Within DFT-PBEsol, Al2NP (space group Pmn21) (at 6 GPa) (remark: without LO-TO splitting) is found to have a highest phonon wavenumber at q = 0 (without LO–TO splitting) of 652 cm^-1.

K2CdSnS4 (space group I-42m) (at 3 GPa) was studied in DFT-PBEsol (remark: without LO-TO splitting), where its highest phonon wavenumber at q = 0 (without LO–TO splitting) equals 359 cm^-1.

Within MACE-MPA-0 (machine-learned potential), MgGaAlO4 (space group No. 74) (remark: without LO-TO splitting) is found to have a highest phonon wavenumber at q = 0 (without LO–TO splitting) of 692 cm^-1.

Within DFT-PBEsol, Ca2NI (space group No. 194) (+1% (10-10) biaxial strain) (remark: without LO-TO splitting) is found to have a highest phonon wavenumber at q = 0 (without LO–TO splitting) of 459 cm^-1.

NiB (space group No. 194) was studied in DFT-HSE06 (remark: without LO-TO splitting), where its highest phonon wavenumber at q = 0 (without LO–TO splitting) equals 1141 cm^-1.

Bi4Te3S3 (space group No. 31) (applied [010]–[100] shear of +0.75%) was studied in PET-OMAD-S+D3(BJ) (machine-learned potential) (remark: doubtful: it relaxed to a cell whose proportions differ from the given one's by over 8%; without LO-TO splitting), where its highest phonon wavenumber at q = 0 (without LO–TO splitting) equals 255 cm^-1.

As measured, ZnMoO4 (P2/c) has a highest zone-centre phonon of 878 cm⁻¹ (powder, FT-Raman). ZnMoO4 (space group No. 14) was studied in DFT-PBEsol (remark: without LO-TO splitting), where its highest phonon wavenumber at q = 0 (without LO–TO splitting) equals 998 cm^-1.

Within DFT-r2SCAN, Ni2AuGa (space group Fm-3m) (remark: without LO-TO splitting) is found to have a highest phonon wavenumber at q = 0 (without LO–TO splitting) of 212 cm^-1.

Within DFT-PBEsol, Zr2Ti2SnSb (space group I4mm) (on the lattice of Zr2Ti2BiSb) (remark: without LO-TO splitting) is found to have a highest phonon wavenumber at q = 0 (without LO–TO splitting) of 290 cm^-1.

AgZnIn (space group F-43m) was studied in SG4 (remark: without LO-TO splitting), where its highest phonon wavenumber at q = 0 (without LO–TO splitting) equals 158 cm^-1.

Ti4Ru3Al (space group No. 47) was studied in PET-OMat-S (machine-learned potential) (remark: without LO-TO splitting), where its highest phonon wavenumber at q = 0 (without LO–TO splitting) equals 402 cm^-1.

Ti2VAg (space group No. 131) was studied in HISS (remark: without LO-TO splitting), where its highest phonon wavenumber at q = 0 (without LO–TO splitting) equals 343 cm^-1.

Within DFT-r2SCAN, LaYSe3 (space group No. 62) (remark: without LO-TO splitting) is found to have a highest phonon wavenumber at q = 0 (without LO–TO splitting) of 209 cm^-1.

Within DFT-PBEsol, LaInSe3 (space group No. 62) (remark: without LO-TO splitting) is found to have a highest phonon wavenumber at q = 0 (without LO–TO splitting) of 202 cm^-1.

Within DFT (LDA), Si2CGe (space group No. 42) (-2.4% strain applied along the [001] axis) (remark: without LO-TO splitting) is found to have a highest phonon wavenumber at q = 0 (without LO–TO splitting) of 713 cm^-1.

RbLiBr2 (space group No. 71) was studied in r²SCAN+D3(BJ)-ATM (remark: without LO-TO splitting), where its highest phonon wavenumber at q = 0 (without LO–TO splitting) equals 380 cm^-1.

Pt2AuZn3 (space group No. 123) (under 3 GPa) was studied in CHGNet 0.3.0 (machine-learned potential) (remark: doubtful: it relaxed to a cell whose proportions differ from the given one's by over 8%; without LO-TO splitting), where its highest phonon wavenumber at q = 0 (without LO–TO splitting) equals 170 cm^-1.

LaOBr (space group No. 129) was studied in DFT-HSE06 (remark: doubtful: it relaxed to a cell whose proportions differ from the given one's by over 8%; without LO-TO splitting), where its highest phonon wavenumber at q = 0 (without LO–TO splitting) equals 489 cm^-1.

CaMg2Au3 (space group P4/mmm) was studied in HSE12 (remark: without LO-TO splitting), where its highest phonon wavenumber at q = 0 (without LO–TO splitting) equals 244 cm^-1.

Zr4InGa (space group No. 97) was studied in DFT-PBEsol (remark: without LO-TO splitting), where its highest phonon wavenumber at q = 0 (without LO–TO splitting) equals 242 cm^-1.

YScIn2N4 (space group No. 99) was studied in SevenNet-l3i5+D3(BJ) (machine-learned potential) (remark: without LO-TO splitting), where its highest phonon wavenumber at q = 0 (without LO–TO splitting) equals 595 cm^-1.

AuCd2AlSe4 (space group I-42m) was studied in N12 (remark: without LO-TO splitting), where its highest phonon wavenumber at q = 0 (without LO–TO splitting) equals 339 cm^-1.

Zr2TiRh (space group P4/mmm) was studied in GAM (remark: without LO-TO splitting), where its highest phonon wavenumber at q = 0 (without LO–TO splitting) equals 244 cm^-1.

HfSn3S5Se3 (space group No. 160) was studied in DFT-PBEsol (remark: without LO-TO splitting), where its highest phonon wavenumber at q = 0 (without LO–TO splitting) equals 317 cm^-1.

Within DFT-r2SCAN, Ga4Al3PAs6 (space group No. 160) (remark: without LO-TO splitting) is found to have a highest phonon wavenumber at q = 0 (without LO–TO splitting) of 410 cm^-1.

Within BEEF-vdW, ScPtGa (space group No. 194) (remark: without LO-TO splitting) is found to have a highest phonon wavenumber at q = 0 (without LO–TO splitting) of 271 cm^-1.

Ga3Al2As4Sb (space group No. 160) was studied in DFT-PBEsol (remark: without LO-TO splitting), where its highest phonon wavenumber at q = 0 (without LO–TO splitting) equals 363 cm^-1.

Within DFT-HSE06, LaLu2Cu (space group No. 99) (remark: without LO-TO splitting) is found to have a highest phonon wavenumber at q = 0 (without LO–TO splitting) of 126 cm^-1.

Within DFT-HSE06, Li2NaZnF6 (space group No. 87) (remark: without LO-TO splitting) is found to have a highest phonon wavenumber at q = 0 (without LO–TO splitting) of 680 cm^-1.

Within DFT-r2SCAN, Cr2Mn3Al (space group No. 123) (under 20 GPa) (remark: without LO-TO splitting) is found to have a highest phonon wavenumber at q = 0 (without LO–TO splitting) of 441 cm^-1.

Within SG4, SrCaNI (space group No. 164) (remark: without LO-TO splitting) is found to have a highest phonon wavenumber at q = 0 (without LO–TO splitting) of 432 cm^-1.

Within MACE-MPA-0 (machine-learned potential), A15 Ta3Au (remark: without LO-TO splitting) is found to have a highest phonon wavenumber at q = 0 (without LO–TO splitting) of 88 cm^-1.